Calculated properties

* CoIr [R-3m, #166]: DFT (PBEsol) (remark: not the ground state) mean Fermi velocity 4.056 10⁵ m/s, largest spin moment on one atom 1.285 μB, Drude plasma energy (mean over directions) 7.897 eV, Drude plasma energy (in the basal plane) 8.060 eV, Drude plasma energy (along c) 7.561 eV
* 3C-SiC, ε_biax = +4.5% in the (001) plane, all other strains zero: GW (G0W0 from PBE) calculated smallest direct gap 5.360 eV; vs experimental value: unstrained SiC (cubic, F-43m): smallest direct gap 6.0 eV (300 K)
* AgSe [Fm-3m]: RPBE (remark: doubtful) density of states within about 0.4 eV of the Fermi level 0.476 states/eV per atom
* SrCaRu2O6 [I-42m, #121], uniaxially strained by +3% along [100], zero transverse strain: DFT (PBE) density of states within about 0.2 eV of the Fermi level 0.485 states/eV per atom, spin polarisation near the Fermi level -48.39 %, largest spin moment on one atom 1.349 μB, energy relative to the unstrained cell 7.284 meV/atom, uniaxial stress, positive in tension 6.724 GPa
* ordered Hg0.8Zn0.2Se [R3m, #160]: LAK volume 29.9 Å³/atom
* Sn3SiSe8 [P-3m1]: HSE06 hybrid DFT calculated band gap 0.86 eV
* matlockite-type BiOBr, +1.5% uniaxial strain parallel to [100]: optB88-vdW volume 22.0 Å³/atom; vs experimental value: unstrained BiOBr (P4/nmm): volume 20.64 Å³/atom (diffraction)
* CrTi2HfN4 [Pmmm], +2% biaxial strain in the (001) plane: DFT (PBE) net moment 0.23 μB/atom
* RuCoNiSi6 [I4mm], at 1.5 GPa: DFT (PBEsol) density of states within about 0.2 eV of the Fermi level 0.364 states/eV per atom
* ordered SrBr1.5I0.5 [P-6m2, #187], under biaxial strain of +1.5% in the (10-10) plane: DFT-LDA (remark: without LO-TO splitting) top optical phonon 171 cm-1
* GeSi6C7 [R3m, #160], +0.5% uniaxial strain parallel to [11-20]: PET-OMAD-S (machine-learned potential) volume 10.6 Å³/atom
* Be3ZnS3Se [R3m, #160]: PET-OMat-S (machine-learned potential) elastic constant C44 46.28 GPa, Poisson's ratio (Hill average) 0.234, longitudinal speed of sound in a polycrystal 6.632 km/s, transverse speed of sound in a polycrystal 3.907 km/s, elastic Debye temperature 505.4 K
* Ba2CaWS6 [I4/m, #87], under biaxial strain of -3% in the (001) plane: DFT (PBEsol) lattice constant a 6.672 Å, lattice constant c 10.48 Å, density 4.921 g/cm³, mean distance to the nearest neighbour 2.532 Å, shortest distance from S to its first shell of neighbours 2.328 Å, longest distance from S to its first shell of neighbours 2.444 Å
* In2AlSb3 [P-3m1, #164]: DFT (PBE) energy of formation 0.03 eV/atom
* Co3As4O6F6 [I-43m, #217]: PBE+U net moment 0.16 μB/atom
* Cr3B4 [Immm, #71], under biaxial strain of +2% in the (001) plane: PET-MAD-S 1.6 (machine-learned potential) energy relative to the unstrained cell 11.01 meV/atom, mean in-plane stress, positive in tension 10.92 GPa